Calculated properties

According to PBEsol+D3(BJ), Ga2In3P2Sb3 [#5] (+1.6% biaxial strain parallel to (010)) has a calculated band gap of 0.0 eV.

According to r2SCAN+SOC, BeCuGaTe3 [#8] has a calculated band gap of 0.5 eV.

According to r2SCANh, B2BaC2 [#140] has a calculated band gap of 0.5 eV.

At the sX-LDA level, Se2Te [#166] shows a calculated band gap of 0.3 eV.

When NiGa2O4 (alloy, Fd-3m) is measured, the band gap is 3.8 eV (film, spectroscopic ellipsometry). At the HSE06 hybrid DFT level, NiGa2O4 (nickel gallate) [#164] (remark: doubtful) shows a calculated band gap of 1.1 eV.

Measurements on SnO2 (P42/mnm) find a band gap of 3.5 eV (n-type electrode). At the ωB97X level, rutile SnO2 [P42/mnm] (+0.75% biaxial strain in the (100) plane) shows a calculated band gap of 7.7 eV.

At the r2SCAN+SOC level, CsInS2 [#15] shows a calculated band gap of 3.0 eV.

At the r2SCAN meta-GGA level, AlGaN2 [#8] (under uniaxial strain of +2.25% in the [100] direction, other dimensions fixed) shows a calculated band gap of 3.3 eV.